Computed values

[GFN1-xTB (tight binding)] NbW3S7Se [P3m1, trigonal], -1% uniaxial strain along [1-100]: density of electronic states g(E) within roughly 0.4 eV on either side of the Fermi level = 0.267 states/eV per atom, E_strain = 0.893 meV atom⁻¹, σ (uniaxial, tension positive) = -1.749 GPa
[DFT-PBEsol] L10 CoPt [P4/mmm, tetragonal], spins alternating (001) planes: density of electronic states g(E) within roughly 0.4 eV on either side of the Fermi level = 1.322 states/eV per atom, largest atomic spin magnetic moment = 1.787 μB, energy difference ΔE relative to the calculation started from ferromagnetic (FM) order = 31.84 meV per Co atom [expt.: CoPt (P4/mmm): ordered moment 1.7 μB (for Co, on a powder)]
[DFT-PBEsol] Ti2V3MoN6 [P3m1]: density of electronic states g(E) within roughly 0.4 eV on either side of the Fermi level = 0.689 states/eV per atom
[AM05] ZrCo6Ge3Si3 [P-6m2, hexagonal], +1.6% uniaxial strain along [1-100]: density of electronic states g(E) within roughly 0.4 eV on either side of the Fermi level = 0.708 states/eV per atom